{"compound": "NaInTe", "space_group": "Cmcm, no. 63", "system": "(010)-oriented surface", "method": "r2SCAN", "ionization potential [eV]": 3.03}
{"compound": "In4GeTe4", "space_group": "P-3m1, no. 164", "method": "r2SCAN+rVV10", "theoretical band gap Eg [eV]": 0.00}
{"compound": "Pr4Ru3Rh12Hg9B8", "space_group": "C2/m", "method": "r2SCAN", "E_form [eV/atom]": -0.49}
{"compound": "Hf16NiAg8Te7", "space_group": "P4mm", "method": "r2SCAN", "mean atomic volume [Å^3/atom]": 22.3}
{"compound": "VRe2", "space_group": "I4/mmm, no. 139", "method": "r2SCAN", "mean atomic volume [Å^3/atom]": 14.1}
{"compound": "potassium monoferrite", "space_group": "C2/c, no. 15", "method": "r2SCAN+U", "mean atomic volume [Å^3/atom]": 17.7, "measured": "KFeO2 (Pbca): volume 15.55 Å³/atom (diffraction)"}
{"compound": "Rh2ZnTe", "space_group": "R-3m, no. 166", "method": "r2SCAN", "mean atomic volume [Å^3/atom]": 16.7}
{"compound": "MgZnBe2O4", "space_group": "Pc, no. 7", "method": "HSE06", "theoretical band gap Eg [eV]": 5.60}